First-principles data

compound & space group & case & method & remark & result & experiment \\
\hline
ZrC & P63mc & - & r²SCAN & - & atomic volume 15.3 Å^3/atom & ZrC (Fm-3m): volume 12.98 Å³/atom (298 K, diffraction) \\
HfSi2O6 & C222 & at 3 GPa & r²SCAN & - & theoretical VBM–CBM gap 5.56 eV & - \\
Na$_5$SrCaP$_3$ & I$\bar{4}$m2 & - & PET-OMat-S+D3(BJ) (machine-learned potential) & - & ΔH$_f$ -0.58 eV atom⁻¹ & - \\
In$_5$GaNAs$_5$ & Cm & -1.5% uniaxial strain along [001] & LDA & - & strain energy E$_s$ 0.975 meV atom⁻¹; σ$_{uniaxial}$ (tensile > 0) -0.846 GPa & - \\
WSSe & - & isolated sheet, +4% uniaxial strain along a shortest lattice vector & HSE06@PBE & - & theoretical VBM–CBM gap 1.90 eV & - \\
ordered Mg$_{0.5}$Cd$_{0.5}$Br$_2$ & - & isolated sheet & HSE03 & - & theoretical minimum direct band gap 4.602 eV & - \\
Ba3Al2In2 & Immm & - & MS2 & - & theoretical VBM–CBM gap 0.00 eV & - \\
hexagonal molybdenum monophosphide & - & - & LDA & without LO-TO splitting & highest optical phonon frequency at Γ 416 cm⁻¹ & highest zone-centre phonon 409 cm⁻¹ (single crystal, Raman at room temperature) \\
ordered PbS$_{0.5}$Se$_{0.5}$ & - & isolated sheet & SCAN & doubtful & valence band maximum below the vacuum level 4.42 eV & - \\
ordered Ba$_2$Hf$_{1.5}$Zr$_{0.5}$O$_5$S & P4mm & +2% biaxial strain in the (001) plane, other dimensions held & GGA-PBE & - & theoretical VBM–CBM gap 2.30 eV & - \\
Ca$_2$TiVO$_6$ & P4/mmm & at 1.5 GPa & GGA-PBEsol & - & spin polarization around the Fermi energy 37.33 % & - \\
lithium metaniobate & C2/m & -1.6% uniaxial strain along [010] & PET-OMat-S (machine-learned potential) & - & strain energy E$_s$ 1.600 meV atom⁻¹; σ$_{uniaxial}$ (tensile > 0) -2.376 GPa & - \\
lanthanum ditelluride & P4/nmm & - & PBE+D3(BJ) & - & atomic volume 30.9 Å^3/atom & volume 31.74 Å³/atom (diffraction) \\
ordered As$_2$Se$_{1.5}$S$_{1.5}$ & - & isolated sheet & HSE & - & theoretical minimum direct band gap 3.080 eV & - \\
NbW$_2$Al & Fm$\bar{3}$m & - & LDA (VWN) & - & DOS near E$_F$ (about ±0.2 eV) 0.918 states/eV per atom; mean carrier speed at the Fermi energy 4.412 10⁵ m/s & - \\
SnSi$_3$CGe$_3$ & Cm & -0.75% biaxial strain in the (001) plane & GGA-PBE & - & unit cell dimension a 7.690 Å; lattice parameter b 7.623 Å; lattice parameter c 6.559 Å; ρ$_{calc}$ 4.553 g cm⁻³; average nearest-neighbor distance 2.154 Å; shortest Ge nearest-neighbour distance 2.383 Å & - \\
InNa$_7$O$_4$ & Cmmm & - & SevenNet-l3i5 (machine-learned potential) & - & lowest q = 0 optical phonon frequency ν$_{opt}$ (minus sign if imaginary) -83.07 cm⁻¹ & - \\
TaNbV & Imma & - & GGA-PBE & - & atomic volume 16.9 Å^3/atom & - \\
Cd2V2O7 & C2/m & -1.2% biaxial strain in the (001) plane & GGA-PBEsol & - & atomic volume 14.0 Å^3/atom & unstrained Cd2V2O7 (P-1): volume 12.79 Å³/atom (296 K, diffraction) \\
WTiO$_4$ & I$\bar{4}$m2 & - & GGA-PBE & - & DOS near E$_F$ (about ±0.2 eV) 0.338 states/eV per atom; polycrystalline shear modulus in the Voigt-Reuss-Hill approximation 90.53 GPa; polycrystalline Young's modulus (Hill) 232.0 GPa; single-crystal elastic constant C11 488.4 GPa; single-crystal elastic constant C12 199.8 GPa; single-crystal elastic constant C13 45.78 GPa & - \\
PdNiSi$_2$ & P2$_1$ & -1.5% uniaxial strain along [001] & GGA-PBEsol & - & atomic volume 12.6 Å^3/atom & - \\
FeCo$_2$Pd & P4mm & +3.6% biaxial strain in the (110) plane & GGA-PBE & - & strain along the (110) plane normal -4.621 % & - \\
ordered In$_{0.25}$Ga$_{0.75}$Se$_{0.5}$S$_{0.5}$ & P3m1 & at 2 GPa & optB86b-vdW & - & orientationally averaged effective hole mass (harmonic average) 0.254 mₑ & - \\
ordered Al$_{1.5}$Ga$_{0.5}$O$_3$ & R32 & R32 order with 39% unlike pairs & GGA-PBE & - & ΔH$_f$ -2.68 eV atom⁻¹ & - \\